{"compound": "ordered Sn₀.₅Si₀.₅O₂", "space_group": "I4̄", "method": "DFT (LDA)", "calculated band gap [eV]": 3.0}
{"compound": "ordered Ga₀.₂Al₀.₈P", "space_group": "Imm2", "system": "-1% [010] uniaxial strain", "method": "DFT (LDA)", "calculated band gap [eV]": 1.4}
{"compound": "GaAg₄V₂Si", "space_group": "R3̄m", "method": "DFT (LDA)", "calculated band gap [eV]": 0.0}
{"compound": "ordered Hf₀.₇₅Zr₀.₂₅O₂", "space_group": "Amm2", "system": "-0.75% biaxial strain parallel to (001)", "method": "DFT-PBE", "calculated band gap [eV]": 4.4}
{"compound": "Janus SnSSe", "space_group": "P3m1", "system": "+0.5% biaxial strain parallel to (0001)", "experimental value": "SnSSe (alloy, P-3m1): band gap 1.59 eV (nanostructure, diffuse reflectance)", "method": "hybrid DFT (HSE06)", "calculated band gap [eV]": 1.3}
{"compound": "ordered W₀.₂₅Mo₀.₇₅O₃", "space_group": "Pm", "system": "-1.2% [100] uniaxial strain", "method": "HSE06@PBE", "calculated band gap [eV]": 2.6}
{"compound": "TiCr₃Si₄", "space_group": "R3", "method": "LAK", "calculated band gap [eV]": 0.0}
{"compound": "SiO2", "space_group": "C2/c", "experimental value": "SiO2 (quartz, P3121): band gap 9.0 eV (approximate)", "method": "HSE06@PBE", "calculated band gap [eV]": 7.5}
{"compound": "C", "space_group": "P43212", "experimental value": "C (diamond): band gap 5.5 eV (indirect, CVD diamond, EELS)", "method": "HSE06@PBE", "calculated band gap [eV]": 6.3}
{"compound": "ordered Ba₀.₅Sr₀.₅HfO₃", "space_group": "P4/mmm", "method": "DFT-PBE", "calculated band gap [eV]": 3.8}
{"compound": "Ir₃Pd₃GeSi₂", "space_group": "P6̄", "method": "WC", "calculated band gap [eV]": 0.0}
{"compound": "CdMgSSe", "space_group": "P3m1", "method": "RPBE+U", "calculated band gap [eV]": 1.5}
{"compound": "AgInAu2Sn", "space_group": "P3m1", "method": "PBE+SOC", "calculated band gap [eV]": 0.0}
{"compound": "ordered In₀.₅Al₀.₅P₀.₅As₀.₅", "space_group": "P4̄m2", "system": "with the lattice vectors of InGaPAs", "method": "hybrid DFT (HSE06)", "calculated band gap [eV]": 1.6}
{"compound": "chalcopyrite lithium indium selenide", "experimental value": "LiInSe2 (Pna21): band gap 2.8 eV (295 K, optical absorption)", "method": "DFT (LDA)", "calculated band gap [eV]": 1.4}
{"compound": "InGa5P3As3", "space_group": "Pm", "system": "+3% uniaxial strain along [001], other dimensions held", "method": "PBE0@PBE", "calculated band gap [eV]": 1.8}